Calculated properties

ordered Hf0.5Ti0.5VSi2 [R3m, no. 160], keeping the HfTa2TiSi4 lattice by vdW-DF-cx => density of states within about 0.2 eV of the Fermi energy 0.818 states/eV per atom
AlGa3In2As6 [P3m1, no. 156], +1% biaxial strain parallel to (0001) by PBE0 => calculated band gap Eg 1.43 eV
alpha-PbO2-type SnO2 [Pbcn] by DFT-HSE06 => calculated Eg (direct) 3.020 eV [observed: SnO2 (Pbcn): band gap = 3.74 eV (film, optical transmission)]
ordered In1.5Ga0.5O3 [R3, no. 146] by DFT-PBE (remark: doubtful) => direction-averaged optical dielectric constant 5.148, static refractive index n(0) averaged over directions 2.269
MnNa2O2F [C2/m, no. 12] by DFT-r2SCAN => maximum spin magnetic moment on a single atom 3.720 μ_B
Co12PrB6 [R-3m, no. 166] by DFT-PBE => unit-cell parameter a 9.430 angstrom, c 7.438 angstrom [observed: a = 9.485 Å (SrNi12B6 type, 298 K)]
Zn4Mg3O7 [R3m, no. 160] by PBE+D3 (remark: doubtful: it includes the strain energy of another functional's geometry) => enthalpy of formation -1.91 eV per atom
Fe10Nb2Gd [Immm, no. 71] by PBE+U => unit-cell parameter a 4.760 angstrom, unit-cell parameter b 8.641 angstrom, c 8.731 angstrom
Al2NAs [P-4m2, no. 115] by LAK => enthalpy of formation -0.64 eV per atom
WNbHfC3 [P3m1, no. 156] by MACE-MPA-0 (machine-learned potential) => GH 171.6 GPa, polycrystalline Young's modulus (Hill) 439.4 GPa, elastic stiffness coefficient c11 547.5 GPa, elastic stiffness coefficient c12 200.8 GPa, elastic stiffness coefficient c13 246.2 GPa, elastic stiffness coefficient c33 521.6 GPa
KBrF4 [I4/mcm] by DFT-PBEsol => average volume per atom 17.7 Å³/atom [observed: volume = 17.63 Å³/atom (diffraction)]
ilmenite-type MgGeO3, at a pressure of 2.5 GPa by DFT-PBEsol => electron effective mass 0.34 m0
AlGaZn3O6 [R3m, no. 160], ε_[0001] = +1.5%, uniaxial by DFT-PBEsol => electron effective mass 0.22 m0
rhombohedral Sb2Se3 [R-3m] by PBE+D3 (remark: without LO-TO splitting) => highest-frequency Γ mode without LO–TO splitting 204 cm⁻¹ [observed: Sb2Se3 (Pnma): highest zone-centre phonon = 213 cm⁻¹ (at 300 K, by Raman spectroscopy, on a single crystal)]
MnTi2Ca2O8 [C2/m, no. 12], +2% biaxial strain parallel to (001) by DFT (LDA) => magnetic moment per atom 0.23 μ_B/atom
YScN2 [P3m1, no. 156] by DFT-PBE => elastic stiffness coefficient c13 92.25 GPa, elastic stiffness coefficient c33 167.9 GPa, elastic stiffness coefficient c44 102.6 GPa, Poisson's ratio from the Hill-averaged bulk and shear moduli 0.330, polycrystalline P-wave velocity 6.720 km s⁻¹, vt (polycrystal) 3.385 km s⁻¹
Cd2AsI [P3m1, no. 156] by PET-OMat-S (machine-learned potential) => lowest q = 0 optical phonon frequency ν_opt (minus sign if imaginary) 34.56 cm⁻¹
KCdSb [P4/nmm], +3% biaxial strain in the (001) plane by DFT-PBEsol => lowest q = 0 optical phonon frequency ν_opt (minus sign if imaginary) 40.73 cm⁻¹
MoSeTe [P-6m2] by DFT (LDA) => average volume per atom 21.6 Å³/atom
ordered W0.5Mo0.5Se2 [Pm, no. 6] by DFT (LDA) => average volume per atom 20.2 Å³/atom
ordered Li2TiSi0.5Ge0.5O5 [P-4m2, no. 115] by DFT-PBE => enthalpy of formation -2.52 eV per atom
FeTiSc2O6 [Amm2, no. 38] by DFT-r2SCAN => maximum spin magnetic moment on a single atom 3.547 μ_B
AlYN2 [P-6m2, no. 187] by DFT (LDA) => electron effective mass 0.16 m0
Sn2SSe3 [P2/m], +2.4% biaxial strain in the (001) plane by r2SCAN+rVV10 (remark: doubtful) => calculated Eg (direct) 0.709 eV